DFT results

Sr$_{3}$SnO$_{4}$ (Cm) / DFT (r2SCAN) / heat of formation: -2.6 eV/atom
MnO$_{2}$ (Fd$\bar{3}$m) / r2SCAN+U / highest magnetic moment on any atom: 2.70 μB / E(lowest non-FM order) − E(FM): 5 meV per magnetic atom [expt.: MnO2 (P42/mnm): ordered moment = 2.34 μB (for Mn)]
Ca$_{3}$LaGaSb$_{4}$ (R3c) / DFT (r2SCAN) / net magnetic moment μ: 0.0 Bohr magnetons per atom
VCo$_{2}$Ni$_{6}$Si$_{2}$ (Immm) / DFT-PBEsol / heat of formation: -0.4 eV/atom